Computed values

perovskite BaHfS3 | r2SCAN | cell volume per atom 24.4 Å³ per atom
TmAu3 (I4/mmm) | LDA | cell volume per atom 18.1 Å³ per atom [expt.: TmAu3 (Pmmn): volume = 18.83 Å³/atom (diffraction)]
Sc2CoGa (Amm2) | r2SCAN | cell volume per atom 18.0 Å³ per atom
Mo2Re2O13 (Cmc21) | r2SCAN+U+rVV10 | cell volume per atom 13.0 Å³ per atom
Sr3LaAl8 (R3m) | r2SCAN | cell volume per atom 23.1 Å³ per atom
gallium aluminum phosphide (GaAl3P4) (P63mc) | HSE06 | cell volume per atom 20.5 Å³ per atom
titanium indium nitride (Ti2InN) (P-3m1) | r2SCAN | cell volume per atom 14.5 Å³ per atom
BeCdPo2 (I-42d) | r2SCAN+rVV10 | cell volume per atom 30.6 Å³ per atom